DFT results

## BaSc4Nb2Te4 in P4/mmm, No. 123
r2SCAN+rVV10 results
net magnetic moment: 0.00 μB/atom

## Ni18Ge7Si2 in R3m, No. 160
r²SCAN results
formation energy: -0.32 eV/atom

## HgBe7Te8 in C2
r²SCAN results
formation energy: -0.41 eV/atom

## MoReC in P63mc, No. 186
r²SCAN results
net magnetic moment: 0.00 μB/atom

## Cs2AgAs in Cmcm
r2SCAN+rVV10 results
volume: 35.5 Å³/atom

## LaMgCo4(100) in F-43m, No. 216
RPBE results
adsorption energy of whole N2 in RPBE: -0.80 eV

## Ti5MoSn3 in P63/mcm, No. 193, neutral molybdenum monovacancy
r²SCAN results
change of the net moment by a vacancy: 0.00 μB

## Cs3Ga9Al4As10 in Pm-3, No. 200
r2SCAN+rVV10 results
volume: 24.3 Å³/atom

## MgSc2HfTe6 in I41/amd, No. 141
r2SCAN+rVV10 results
volume: 31.8 Å³/atom

## ordered TiRu2Sn0.5Ge0.5 in P4/mmm, No. 123
HSE06 results
theoretical band gap: 0.73 eV

## CrNb4V2SiO20(010) in P2, No. 3
r2SCAN+rVV10 results
semilocal ionisation energy: 8.86 eV
semilocal electron affinity: 7.23 eV

## Mn5Si(101) in C2/m, No. 12
r²SCAN results
work function: 4.52 eV

## paratellurite (tellurium(IV) oxide), substitutional antimony impurity at the tellurium site
r2SCAN, against HSE06's band edges results
defect's deepest level, from the nearer band edge: 1.23 eV
dopant acceptor level above the valence-band top: 1.23 eV

## NbFeGe2(001) in Pbam, No. 55
r²SCAN results
surface energy: 1.18 J/m2

## ScBO in R-3m
r2SCAN+rVV10 results
density: 3.67 g/cm³
energy above competing phases: 306 meV/atom
cohesive energy: 6.64 eV/atom
states at Fermi level: 0.09 per eV per atom

## Hf4GaPb2N2(0001) in P-6m2, No. 187
r²SCAN results
surface energy: 0.06 J/m2

## InNbMoO7 in P21/m, No. 11
DD-r2SCANH with spin-orbit coupling results
theoretical band gap: 4.33 eV

## ordered Ta1.5Nb0.5Ni(131) in Cmmm, No. 65, without spin polarization
r²SCAN results
work function: 4.41 eV

## Er2Pd2O7 in Fd-3m
r²SCAN results
remark: 4f moments left out
net magnetic moment: 0.00 μB/atom

## thortveitite-type magnesium diarsenate in C2/m, No. 12
r²SCAN results
net magnetic moment: 0.00 μB/atom

## GaGeSe in R-3m, No. 166, start: r²SCAN
GW (G0W0@r2SCAN) results
theoretical band gap: 1.17 eV

## perovskite GdTiO3
HSE06 results
theoretical least direct gap: 2.06 eV
density: 7.13 g/cm³
energy above competing phases: -22 meV/atom

## CuBi in Pmma, No. 51
r2SCAN+rVV10 results
volume: 21.6 Å³/atom

## ordered Cd2Sn0.25Si0.75O4 in C222, No. 21
HSE06 results
net magnetic moment: 0.00 μB/atom

## Cr2VBO6 in Pnma
HSE06 results
theoretical band gap: 2.92 eV

## NaCdAlF6 in P6322, No. 182
r2SCAN+rVV10 results
volume: 12.4 Å³/atom
measured: NaCdAlF6 (Pnma): volume = 12.52 Å³/atom (diffraction)

## RbCuZrS3 in Cmcm, No. 63
r²SCAN results
shear modulus: 29 GPa
Young's modulus: 71 GPa

## LiPb3SiSe4Cl3 in P63, No. 173, substitutional arsenic impurity at the selenium site
r²SCAN results
room-temperature width of the acceptor's emission band: 0.38 eV

## SrLaRu2O6(210) in Pmn21, No. 31
r²SCAN results
surface energy: 1.49 J/m2

## molybdenum boron carbide (Mo2BC) in Cmcm, No. 63, (010) surface plane
r²SCAN results
adsorption energy of H by r2SCAN: -0.42 eV
adsorption energy of CH3 by r2SCAN: 0.35 eV
adsorption energy of H less that of CH3 by r2SCAN: -0.77 eV

## Mg15SnAs8N24 in P1, No. 1
r2SCANh results
net magnetic moment: 0.00 μB/atom

## Na2NbIO7 in Imma, No. 74
r²SCAN results
net magnetic moment: 0.00 μB/atom